- stannite copper cadmium tin selenide, +0.5% (001) biaxial strain: LDA average volume per atom 24 Å3/atom [observed: unstrained Cu2CdSnSe4 (I-42m): volume = 24.26 Å³/atom (diffraction)]